According to r²SCAN, Hf3Zn2CdGa6 [C2/m] has a near-Fermi-level density of states (DOS, window half-width ≈ 0.4 eV) of 0.269 states/eV per atom, a highest Gamma-point phonon wavenumber of the calculated cell of 213.7 cm-1 and a ΔE_mix vs. P4/mmm HfZnGa2 and P4/mmm HfCdGa2 of 9.926 meV per atom.
According to r²SCAN, InAuNb3Hf [P1] has a near-Fermi-level density of states (DOS, window half-width ≈ 0.4 eV) of 0.737 states/eV per atom.
At the HSE06+D3(BJ) level, Zr3HfSe6Te2 [P3m1] (+1.5% equibiaxial strain in (0001)) shows a near-Fermi-level density of states (DOS, window half-width ≈ 0.4 eV) of 0.131 states/eV per atom, an energy difference ΔE with respect to the unstrained lattice of 4.053 meV per atom and a mean in-plane normal stress in the tension-positive convention of 1.746 GPa.
According to GGA-PBEsol, ZnAl2V2 [P-1] has a near-Fermi-level density of states (DOS, window half-width ≈ 0.4 eV) of 0.728 states/eV per atom and a highest Gamma-point phonon wavenumber of the calculated cell of 346.6 cm-1.
At the r2SCAN+D3(BJ)-ATM level, Zr2MoN [C2/m] shows a near-Fermi-level density of states (DOS, window half-width ≈ 0.4 eV) of 0.673 states/eV per atom.
According to r2SCAN+SOC, Ru2Nb5Ta [I4/mmm] has a near-Fermi-level density of states (DOS, window half-width ≈ 0.4 eV) of 0.624 states/eV per atom and a ΔE_mix vs. P4/mmm Ta3Ru and P4/mmm Nb3Ru of 7.921 meV per atom.
At the rVV10 level, CoRh3O8 [R-3m] shows a near-Fermi-level density of states (DOS, window half-width ≈ 0.4 eV) of 0.864 states/eV per atom, a spin polarization near EF of -14.38 % and a largest local spin magnetic moment μ_spin of 0.559 μB.
According to TASK, In4Au [Ccce] has a near-Fermi-level density of states (DOS, window half-width ≈ 0.4 eV) of 0.345 states/eV per atom.
At the GGA-PBEsol level, Zr2PSe2 [C2/m] shows a near-Fermi-level density of states (DOS, window half-width ≈ 0.4 eV) of 0.332 states/eV per atom.
At the HISS level, Ir2LuB2N [I4/mmm] shows a near-Fermi-level density of states (DOS, window half-width ≈ 0.4 eV) of 0.103 states/eV per atom and a highest Gamma-point phonon wavenumber of the calculated cell of 1231 cm-1.
At the DFT-LDA level, InAlZnTi3 [I4/mmm] shows a near-Fermi-level density of states (DOS, window half-width ≈ 0.4 eV) of 0.897 states/eV per atom.
At the GGA-PBEsol level, Al6InSb3As4 [C2/m] (under 4 GPa pressure) shows a near-Fermi-level density of states (DOS, window half-width ≈ 0.4 eV) of 0.346 states/eV per atom.
According to r²SCAN, Cu4AlGaS6 [Cm] has a near-Fermi-level density of states (DOS, window half-width ≈ 0.4 eV) of 0.513 states/eV per atom, a highest Gamma-point phonon wavenumber of the calculated cell of 444.4 cm-1 and a ΔE_mix vs. Imm2 Cu2AlS3 and Imm2 Cu2GaS3 of 0.552 meV per atom.
At the rev-vdW-DF2 level, In2Zn2ScLu3 [I4mm] shows a near-Fermi-level density of states (DOS, window half-width ≈ 0.4 eV) of 0.650 states/eV per atom.
At the HSE level, HfGe [Pnma] shows a near-Fermi-level density of states (DOS, window half-width ≈ 0.4 eV) of 0.203 states/eV per atom and a highest Gamma-point phonon wavenumber of the calculated cell of 247.5 cm-1.
According to r²SCAN, In2Ti3Hf3 [C222] (remark: doubtful: the average over energy may be far from the value at the Fermi level itself, and can even change the other way) has a near-Fermi-level density of states (DOS, window half-width ≈ 0.4 eV) of 0.902 states/eV per atom.
At the r2SCAN+rVV10 level, InAuAgY [I-4m2] shows a near-Fermi-level density of states (DOS, window half-width ≈ 0.4 eV) of 0.353 states/eV per atom.
At the DFT-LDA level, Ga4Mn [Im-3m] (under 8 GPa pressure) shows a near-Fermi-level density of states (DOS, window half-width ≈ 0.4 eV) of 0.492 states/eV per atom and a largest local spin magnetic moment μ_spin of 0.551 μB. When Ga4Mn (cubic PtHg4 type, Im-3m) at ambient pressure is measured, the ordered moment is 0.8 μB (for Mn, 1.5 K, neutron powder diffraction).
According to GGA-PBEsol, W2Mo5Nb [P-4m2] has a near-Fermi-level density of states (DOS, window half-width ≈ 0.4 eV) of 0.658 states/eV per atom, a VRH shear modulus G of 102.4 GPa, a modulus of elasticity (Hill average) of 273.0 GPa, a highest Gamma-point phonon wavenumber of the calculated cell of 305.8 cm-1, a Voigt-Reuss-Hill Poisson ratio ν_VRH of 0.333 and a longitudinal wave velocity of the polycrystalline aggregate of 5.781 km/s.
At the optB88-vdW level, HfTi2S3Se2Te [Cm] shows a near-Fermi-level density of states (DOS, window half-width ≈ 0.4 eV) of 0.340 states/eV per atom.
According to HISS, CaAg2In [I4/mmm] has a near-Fermi-level density of states (DOS, window half-width ≈ 0.4 eV) of 0.338 states/eV per atom.
According to r2SCAN+rVV10+SOC, Zr2HfSc3P6 [C2/m] has a near-Fermi-level density of states (DOS, window half-width ≈ 0.4 eV) of 0.344 states/eV per atom.
At the GGA-PBEsol level, La4Ni4As2SbP [Imm2] shows a near-Fermi-level density of states (DOS, window half-width ≈ 0.4 eV) of 0.566 states/eV per atom, a VRH shear modulus G of 44.45 GPa, a modulus of elasticity (Hill average) of 116.7 GPa, a highest Gamma-point phonon wavenumber of the calculated cell of 339.5 cm-1, a Voigt-Reuss-Hill Poisson ratio ν_VRH of 0.313 and a longitudinal wave velocity of the polycrystalline aggregate of 4.680 km/s.
At the r²SCAN level, Mn4Ni3Co [Im-3m] shows a near-Fermi-level density of states (DOS, window half-width ≈ 0.4 eV) of 0.258 states/eV per atom, a spin polarization near EF of 19.41 %, a highest Gamma-point phonon wavenumber of the calculated cell of 297.2 cm-1, a largest local spin magnetic moment μ_spin of 3.696 μB and a ΔE_mix vs. Pm-3m NiMn and Pm-3m CoMn of -43.87 meV per atom.
According to LAK, Al3Ru4Ge [Im-3m] has a near-Fermi-level density of states (DOS, window half-width ≈ 0.4 eV) of 0.629 states/eV per atom and a ΔE_mix vs. Pm-3m RuAl and Pm-3m RuGe of -49.57 meV per atom.
At the HSE level, lanthanum trialuminide [R-3m] shows a near-Fermi-level density of states (DOS, window half-width ≈ 0.4 eV) of 0.459 states/eV per atom.
At the MS0 level, BaGa2Po4 [I422] shows a near-Fermi-level density of states (DOS, window half-width ≈ 0.4 eV) of 0.089 states/eV per atom.
At the GAM level, TlAgTe2 [C2/m] (remark: doubtful: this method may have relaxed the cell to another structure than the given one) shows a near-Fermi-level density of states (DOS, window half-width ≈ 0.4 eV) of 0.755 states/eV per atom.
At the r²SCAN level, Al2Co3RhNi2 [Fmmm] (remark: doubtful: the cell isn't fully relaxed) shows a near-Fermi-level density of states (DOS, window half-width ≈ 0.4 eV) of 0.718 states/eV per atom, a spin polarization near EF of -60.89 %, a highest Gamma-point phonon wavenumber of the calculated cell of 374.9 cm-1, a largest local spin magnetic moment μ_spin of 2.030 μB and a ΔE_mix vs. P4/mmm AlCo2Ni and P4/mmm AlRh2Ni of 15.04 meV per atom.
According to GGA-PBEsol, Pb5SnIr6 [R32] has a near-Fermi-level density of states (DOS, window half-width ≈ 0.4 eV) of 0.575 states/eV per atom, a VRH shear modulus G of 50.56 GPa, a modulus of elasticity (Hill average) of 136.3 GPa, a highest Gamma-point phonon wavenumber of the calculated cell of 180.9 cm-1, a ΔE_mix vs. P63/mmc IrSn and P63/mmc IrPb of 0.318 meV per atom and a Voigt-Reuss-Hill Poisson ratio ν_VRH of 0.348.
At the TM level, BiRh4Mn4Sb3 [P-43m] shows a near-Fermi-level density of states (DOS, window half-width ≈ 0.4 eV) of 0.630 states/eV per atom, a spin polarization near EF of 10.44 % and a largest local spin magnetic moment μ_spin of 3.653 μB.
According to HSE, Ga4Sr [Fmmm] (remark: doubtful) has a near-Fermi-level density of states (DOS, window half-width ≈ 0.4 eV) of 0.176 states/eV per atom.